Crystal & Symmetry & Case & Method & Remark & Result & observed \\
\hline
Li2PbNb2O7 (lithium lead niobium oxide) & I4/mmm, no. 139 & - & DFT (PBE) & - & conduction-band effective mass 0.45 m0 & - \\
beta-copper(I) chloride & - & - & PBE0 & - & calculated E_gap 2.5 eV & CuCl (F-43m): band gap = 3.4 eV (4 K) \\
Na8MnO6 (sodium manganese oxide) & P63cm, no. 185 & - & r2SCAN meta-GGA & - & largest atomic spin magnetic moment 2.690 Bohr magnetons & - \\
intermetallic Hf2IrAgSn2 & R3m, no. 160 & [1-100] axis strained uniaxially by -1.6% & DFT-LDA & - & average lateral strain 0.496 % & - \\
zinc oxide & P42/mnm, no. 136 & - & PET-OMat-S (machine-learned potential) & - & atomic volume 13 Å3/atom & ZnO (P63mc): volume = 11.90 Å³/atom (293 K, diffraction) \\
Li2PdH4 (lithium palladium hydride) & I4/mmm, no. 139 & - & DFT (PBEsol) & - & lattice parameter a 4.771 Å; length of lattice vector c 5.568 Å; density 3.257 g/cc; average nearest-neighbour interatomic distance 1.798 Å & - \\
La2YTaO7 (lanthanum yttrium tantalum oxide) & Cmmm, no. 65 & P = 7.5 GPa & DFT (PBEsol) & - & atomic volume 14 Å3/atom & - \\
GaAl2N3 (gallium aluminum nitride) & P3m1, no. 156 & biaxially strained by +1.5% in the (10-10) plane & HSE06@PBE & - & calculated E_gap 4.0 eV & GaAl2N3 (alloy, P63mc): band gap = 4.87 eV (film, optical transmittance and reflectance) \\
Sn5Ge7 (tin germanide) & C2, no. 5 & biaxially strained by +1.5% in the (010) plane & MACE-MPA-0 (machine-learned potential) & - & elastic strain energy 1.870 meV/atom; mean in-plane stress σ_∥ (positive = tensile) 0.773 GPa & - \\
molybdenum(VI) oxide & - & nanosheet, biaxial in-plane strain ε = +0.75% & GLLB-SC & - & directional harmonic mean hole mass ⟨1/m_h*⟩⁻¹ 1.340 m0 & - \\
NaAlTe2 (sodium aluminum telluride) & I4/mcm, no. 140 & [100] axis strained uniaxially by +3% & PBE+D4 & - & elastic strain energy 0.257 meV/atom; σ (uniaxial, tension positive) 0.137 GPa & - \\
ordered Sn0.5Ge0.5O2 & Cmmm, no. 65 & uniaxial ε_[100] = +1.5%, ε_⊥ = 0 & HSE06@PBE & - & calculated E_gap 2.2 eV & - \\
MoNbCN & P3m1, no. 156 & biaxially strained by +1.2% in the (0001) plane & PET-MAD-S 1.6 (machine-learned potential) & - & atomic volume 11 Å3/atom & - \\
Li2SbNbO6 & R-3 & +1% uniaxial strain along [11-20] & PET-OMat-S (machine-learned potential) & - & elastic strain energy 0.713 meV/atom; σ (uniaxial, tension positive) 2.067 GPa & - \\
PbSe2O5 & P21/c & - & r2SCAN+rVV10 & doubtful & conduction-band effective mass 1.66 m0 & - \\
Pb2SiSe4 & P21/c, no. 14 & [001] axis strained uniaxially by +3% & MACE-MPA-0 (machine-learned potential) & - & elastic strain energy 1.288 meV/atom; σ (uniaxial, tension positive) 0.440 GPa & - \\